{"formula": "Na2MnZrSe4", "sg": "I-4", "xc": "DFT-r2SCAN", "cell volume per atom [Å3/atom]": 30.0}
{"formula": "VCl₂·2H₂O", "sg": "P2₁, No. 4", "xc": "r2SCAN+rVV10", "cell volume per atom [Å3/atom]": 12.7}
{"formula": "CuAu₃S₂", "sg": "R3̄m, No. 166", "xc": "DFT-r2SCAN", "cell volume per atom [Å3/atom]": 23.3}
{"formula": "CsRb2BiF6", "sg": "R3", "xc": "DFT-PBEsol", "cell volume per atom [Å3/atom]": 23.4}
{"formula": "Ba3Lu2O5Te", "sg": "P4/mmm", "xc": "DFT-PBE", "cell volume per atom [Å3/atom]": 20.8}
{"formula": "ordered MgSe₀.₅S₀.₅", "sg": "R3̄m, No. 166", "xc": "HSEsol", "cell volume per atom [Å3/atom]": 18.6}
{"formula": "LiScGe₂O₆", "sg": "Pmn2₁, No. 31", "xc": "DFT-r2SCAN", "cell volume per atom [Å3/atom]": 9.3}
{"formula": "CsAuTe", "sg": "Pmma, No. 51", "observed": "volume 39.55 Å³/atom (diffraction)", "xc": "HSEsol", "cell volume per atom [Å3/atom]": 39.3}
{"formula": "Zr3Ni", "sg": "Pm-3n", "xc": "DFT-r2SCAN", "cell volume per atom [Å3/atom]": 19.5}
{"formula": "Fe₃Al₂Si₃", "sg": "P1̄, No. 2", "observed": "volume 12.54 Å³/atom (293 K, diffraction)", "xc": "r2SCAN+rVV10", "cell volume per atom [Å3/atom]": 11.9}
{"formula": "NiOsSi", "sg": "P6̄2m, No. 189", "xc": "DFT-r2SCAN", "cell volume per atom [Å3/atom]": 11.9}
{"formula": "CaZn₂As₂", "sg": "P3̄m1, No. 164", "observed": "volume 21.03 Å³/atom (diffraction)", "xc": "HSEsol", "cell volume per atom [Å3/atom]": 20.4}